With PBE0, we obtain for K2Ge2Se5 in P21/m (+4.5% shear strain between [001] and [010]) (remark: doubtful: the k-points may have missed a band edge, or a crossing of bands) a calculated band gap Eg of 3.55 eV.

With DFT-PBEsol, we obtain for CsPbClI₂ in #47 a hole effective mass (harmonic mean over directions) of 0.439 m0, a Voigt–Reuss–Hill shear modulus of 6.02 GPa, a modulus of elasticity (Hill average) of 16.24 GPa, a Poisson's ratio (Hill) of 0.350 and a longitudinal sound speed in the polycrystalline material of 2.293 km/s.

In experiments on unstrained LaCrO3 (R-3c), the volume is 11.79 Å³/atom (diffraction). With DFT-PBEsol, we obtain for LaCrO₃ in #167 (-0.75% uniaxial deformation along [0001]) a volume of 11.3 Å3/atom.

With DFT-r2SCAN, we obtain for LiPt₄Au₂Cd in #47 an electronic density of states near the Fermi level (within about 0.2 eV) of 0.414 states/eV per atom.